Simulation summary

[DFT-HSE06] SnPb₄Se₄Te(010) surface (Cm), t_film = 4.3 Å: computed smallest direct gap = 1.860 eV; vs observed: bulk SnPb4Se4Te (alloy, Fm-3m): band gap 0.14 eV (300 K, handbook value)
[DFT-PBEsol] alpha-GeTe (R3m), Ti substituting for Ge, 1 in 16: net spin moment of the cell = 1.97 μB, largest spin moment on one atom = 1.312 μB
[DFT-r2SCAN] W₂MoO₈ (Amm2): lattice constant a = 3.780 Å, lattice constant b = 6.521 Å, lattice constant c = 10.17 Å
[DFT (LDA)] ordered In₀.₅Ga₀.₅MnO₃ (R3): largest spin moment on one atom = 4.452 μB
[BEEF-vdW] PtFeTi₂Sb₂ (I-42d) (remark: doubtful): electron effective mass = 0.66 electron masses
[DFT (LDA)] NbNaK₂Se₄(100) surface (I-42m), t_film = 12.0 Å: ionization energy = 5.77 eV
[DFT-PBEsol] Au3Ag2Zn2 (C2/m), Cu substituting for Zn, 1 in 8: density of states within about 0.4 eV of the Fermi level = 0.259 states/eV per atom
[DFT-HSE06] Cu₃Pt₂ (P4/mmm): bulk modulus = 177 GPa